First-principles data

Task: estimate the DFT (PBE) result for C54 TiGe$_{2}$ in No. 70.
Answer: density of states within about 0.2 eV of the Fermi level 0.372 states/eV per atom

Task: estimate the vdW-DF-cx result for TiRh in No. 166.
Answer: density of states within about 0.2 eV of the Fermi level 0.966 states/eV per atom and mean Fermi velocity 4.330 10⁵ m/s

Q: What does DFT (PBEsol) give for TaNbCN in No. 160?
A: The density of states within about 0.2 eV of the Fermi level is 0.295 states/eV per atom and the mean Fermi velocity is 7.789 10⁵ m/s.

Q: What does DFT (PBEsol) give for L10 PdPt(110) (film thickness 13.6 Å)?
A: The density of states within about 0.2 eV of the Fermi level is 1.852 states/eV per atom.

Q: What does DFT (PBE) give for FeVSi$_{2}$(100) in No. 4 (film thickness 13.7 Å) (remark: doubtful)?
A: The density of states within about 0.2 eV of the Fermi level is 0.975 states/eV per atom.

Q: What does DFT (PBE) give for the (100) surface of SrNi2Ge2 in I4/mmm (12.4 Å film)?
A: The density of states within about 0.2 eV of the Fermi level is 0.676 states/eV per atom.

Task: estimate the DFT (PBE) result for the (100) surface of BaNbMnAs2 in I-4m2 (4.0 Å film).
Answer: density of states within about 0.2 eV of the Fermi level 0.477 states/eV per atom, spin polarisation near the Fermi level -78.69 % and largest spin moment on one atom 3.592 μB

Task: estimate the DFT-LDA result for CrB4 in Pnnm.
Answer: density of states within about 0.2 eV of the Fermi level 0.089 states/eV per atom

Task: estimate the PBE+D3 result for pyrite-type CuS$_{2}$(001) (film thickness 8.6 Å).
Answer: density of states within about 0.2 eV of the Fermi level 0.561 states/eV per atom

Task: estimate the DFT (PBEsol) result for Na$_{2}$CdPb(110) in No. 216 (film thickness 5.3 Å).
Answer: density of states within about 0.2 eV of the Fermi level 0.222 states/eV per atom

Task: estimate the DFT (PBEsol) result for CSi$_{3}$(11$\bar{2}$0) in No. 160 (film thickness 8.2 Å).
Answer: density of states within about 0.2 eV of the Fermi level 0.287 states/eV per atom

Q: What does revPBE give for a thin (001)-oriented layer of Au$_{2}$Al (thickness ≈ 9 Å, Hg substituted for the outermost Au)?
A: The density of states within about 0.2 eV of the Fermi level is 0.387 states/eV per atom.

Q: What does DFT (PBEsol) give for beta-MnO$_{2}$(100) in No. 136 (film thickness 8.9 Å) (remark: not the ground state)?
A: The density of states within about 0.2 eV of the Fermi level is 0.297 states/eV per atom, the spin polarisation near the Fermi level is 97.73 % and the largest spin moment on one atom is 2.817 μB.

Q: What does PBE+D4 give for epsilon-Cu$_{3}$Sb(100) (film thickness 8.6 Å)?
A: The density of states within about 0.2 eV of the Fermi level is 0.255 states/eV per atom.

Task: estimate the DFT (PBEsol) result for HfCu(110) in No. 221 (film thickness 11.3 Å).
Answer: density of states within about 0.2 eV of the Fermi level 1.325 states/eV per atom

Q: What does WC give for cubic CrN (remark: not the ground state)?
A: The density of states within about 0.2 eV of the Fermi level is 1.199 states/eV per atom, the mean Fermi velocity is 2.347 10⁵ m/s, the spin polarisation near the Fermi level is 66.34 % and the largest spin moment on one atom is 2.134 μB.
Experimentally, CrN (Fm-3m) has an ordered moment of 2.4 μB (for Cr, in the orthorhombic phase below the Néel point, by neutron diffraction).

Q: What does DFT (PBEsol) give for the (100) surface of Ta2AsP in Imm2 (8.4 Å film)?
A: The density of states within about 0.2 eV of the Fermi level is 0.559 states/eV per atom.

Q: What does optB88-vdW give for the (11$\bar{2}$0) face of gray antimony (Sb) (film thickness 4.4 Å)?
A: The density of states within about 0.2 eV of the Fermi level is 0.298 states/eV per atom.

Q: What does DFT (PBEsol) give for MoP in No. 187?
A: The density of states within about 0.2 eV of the Fermi level is 0.406 states/eV per atom and the mean Fermi velocity is 6.034 10⁵ m/s.

Task: estimate the DFT (PBE) result for Sr$_{2}$Pb$_{3}$ in No. 127.
Answer: density of states within about 0.2 eV of the Fermi level 0.582 states/eV per atom

Q: What does r2SCAN meta-GGA give for Co$_{2}$HfSi$_{2}$ in No. 139?
A: The density of states within about 0.2 eV of the Fermi level is 0.440 states/eV per atom.

Task: estimate the optB88-vdW result for W$_{4}$Mo(110) in No. 12 (film thickness 12.7 Å).
Answer: density of states within about 0.2 eV of the Fermi level 0.725 states/eV per atom

Task: estimate the PBE+D3 result for dhcp Al in No. 194.
Answer: density of states within about 0.2 eV of the Fermi level 0.399 states/eV per atom and mean Fermi velocity 12.99 10⁵ m/s

Task: estimate the r2SCAN meta-GGA result for C49-TiSi$_{2}$(001) (film thickness 7.1 Å).
Answer: density of states within about 0.2 eV of the Fermi level 0.417 states/eV per atom

Task: estimate the PW91 result for rock-salt ZrN(001) (film thickness 9.1 Å).
Answer: density of states within about 0.2 eV of the Fermi level 0.422 states/eV per atom

Q: What does WC give for the (001) surface of WMo2 in Fmmm (6.7 Å film)?
A: The density of states within about 0.2 eV of the Fermi level is 0.969 states/eV per atom.

Q: What does vdW-DF-cx give for TiSiGe(110) in No. 22 (film thickness 4.3 Å)?
A: The density of states within about 0.2 eV of the Fermi level is 0.492 states/eV per atom.

Q: What does DFT (PBE) give for NiCu$_{5}$ in No. 10?
A: The density of states within about 0.2 eV of the Fermi level is 0.436 states/eV per atom.

Task: estimate the DFT (PBEsol) result for LiSr$_{2}$Ge$_{3}$(010) in No. 58 (film thickness 17.6 Å).
Answer: density of states within about 0.2 eV of the Fermi level 0.210 states/eV per atom

Q: What does DFT-LDA give for HfTiS$_{2}$Se$_{2}$ in No. 10?
A: The density of states within about 0.2 eV of the Fermi level is 0.179 states/eV per atom.

Q: What does DFT (PBEsol) give for B2 IrAl (remark: doubtful)?
A: The density of states within about 0.2 eV of the Fermi level is 0.268 states/eV per atom.

Task: estimate the PBEsol+D3(BJ) result for In$_{3}$AsSb$_{2}$ in No. 164.
Answer: density of states within about 0.2 eV of the Fermi level 0.545 states/eV per atom